DFT results

PBEsol run on theta-aluminum(III) oxide (100), 17.3 Å thick film finished: electron affinity = 2.60 eV [measured: Al2O3 (amorphous): electron affinity = 3 eV]
r2SCAN+rVV10 run on δ-tungsten mononitride (P6̄m2) finished: density of states within about 0.2 eV of the Fermi level = 0.497 states/eV per atom, mean Fermi velocity = 7.249 10⁵ m/s
PBE+D3(BJ) run on rhombohedral tetraaluminium tricarbide (112̄0), 8.3 Å thick film (remark: doubtful: it includes the strain energy of another functional's geometry) finished: surface energy = 2.25 J/m²
WC run on CoCu₅ (R3̄m), Cu_Co× center, 24-site supercell finished: density of states within about 0.4 eV of the Fermi level = 0.665 states/eV per atom, spin polarisation near the Fermi level = -51.80 %, net spin moment of the cell = 4.76 μB, largest spin moment on one atom = 1.473 μB
r2SCAN run on HfTiSi4 (Amm2), (010) surface, 3.6 Å film finished: work function = 4.67 eV
PBE run on PtPdSi2 (Pmn21), (100) surface, 5.3 Å film finished: mean distance to the nearest neighbour = 2.406 Å, distance between the film's outermost nuclei = 3.374 Å, shortest distance between two atoms = 2.389 Å
r2SCAN run on Cd₄As₂S (112̄0) (P3m1), 4.4 Å thick film finished: electron affinity = 3.34 eV
PET-OMat-S (machine-learned potential) run on ordered InP₀.₆Sb₀.₄ (R3m) finished: formation energy = -0.13 eV per atom
PBEsol run on CsAg₃Cl₄ (Pm3̄m) finished: volume = 25.7 Å³ per atom
PET-OMAD-S (machine-learned potential) run on Ba₂AgSb (Fm3̄m) finished: volume = 34.4 Å³ per atom
PBE run on BVS₄ (100) (I4̄), 5.0 Å thick film finished: electron affinity = 5.37 eV
PBE+D3(BJ) run on TiMoSe₄ (P6̄m2) finished: lattice constant a = 3.356 Å, lattice constant c = 12.46 Å
AM05 run on ZrTi3GaAl3 (Pm) finished: density of states within about 0.4 eV of the Fermi level = 0.839 states/eV per atom
PBEsol run on Ba₂SO₅ (C2/m) (remark: doubtful) finished: hole mass (harmonic mean over directions) = 3.314 m_e
PBE run on NbMo₅ (100) (P2/m), 8.3 Å thick film finished: calculated band gap = 0.00 eV
r2SCAN run on LaIrP (I41md), (110) surface, 7.3 Å film finished: density of states within about 0.2 eV of the Fermi level = 0.446 states/eV per atom
PBEsol run on GaNb₄Se₈ (F4̄3m) finished: lattice constant a = 10.36 Å, density = 6.408 g/cm³, mean distance to the nearest neighbour = 2.489 Å, shortest distance between two atoms = 2.436 Å [measured: a = 10.44 Å (powder, 300 K, X-ray diffraction)]
PBEsol run on titanium monosilicide, (100) thin film, roughly 10 angstroms thick finished: density of states within about 0.2 eV of the Fermi level = 0.561 states/eV per atom
PET-OMat-S (machine-learned potential) run on α-ThSi2-type lanthanum disilicide, Hf_La center, site fraction 1/10 finished: substitution energy = 1.99 eV
PBEsol0 run on Sr2ZrTiO6 (I4/m), neutral O vacancy (site 2 of 2), 40-atom cell (remark: doubtful: the moment doesn't fit the electron count, so bands are partly filled on this k-mesh) finished: calculated widest gap near the Fermi level = 2.895 eV, calculated gap between filled and empty levels = 0.000 eV, net spin moment of the cell = 1.5 μB, largest spin moment on one atom = 0.105 μB
PBE run on Hf₄AlGe (I422) (remark: doubtful: it includes the strain energy of another functional's geometry) finished: energy of mixing from Hf2Ge and Hf2Al in the I4/mcm structure = -21.59 meV/atom
PBEsol run on NaLiNb₂O₆ (R3), Liᵢ× center, 40-site supercell (remark: doubtful) finished: net spin moment of the cell = 0.013 μB, largest spin moment on one atom = 0.002 μB
PBE run on CuAlCr₄S₈ (I4̄m2) finished: lattice constant a = 7.047 Å, lattice constant c = 9.961 Å
PBE run on ordered InP₀.₈As₀.₂ (I4̄m2) finished: lowest optical phonon at the zone centre (negative if imaginary) = 43.58 cm⁻¹
revPBE run on TiVGe₂Si₂ (100) (C2), 4.2 Å thick film finished: work function = 4.12 eV
LDA+U run on lead zirconate titanate 50/50 (P4mm), V_Pb× center (site 1 of 2), 30-site supercell finished: calculated widest gap near the Fermi level = 2.424 eV, calculated gap between filled and empty levels = 0.000 eV
PBE run on ordered Ga₀.₄Al₀.₆As, (100) thin film, parent-cubic {110} orientation, with a thickness of about 8 Å finished: calculated smallest direct gap = 1.167 eV
PBEsol run on ordered Zr₀.₂Ti₀.₈N (001) (I4/m), 6.5 Å thick film (remark: doubtful: it includes the strain energy of another functional's geometry) finished: surface energy = 1.49 J/m²
HSEsol run on MnFeP2S6 (C2), sheet, 2 layers finished: net magnetic moment = 0.90 μB per atom
RPBE+D3 run on SrIn2 (P63/mmc), (10-11) surface, 7.6 Å film finished: work function = 3.34 eV
r2SCAN run on GaAlBAs3 (C2221), Hg substituting for B, 1 in 4 finished: calculated widest gap near the Fermi level = 0.367 eV, calculated gap between filled and empty levels = 0.000 eV
optB88-vdW run on tetragonal ferrous telluride (P4/nmm), free-standing 2D crystal, 4 layers thick finished: net magnetic moment = 1.03 μB per atom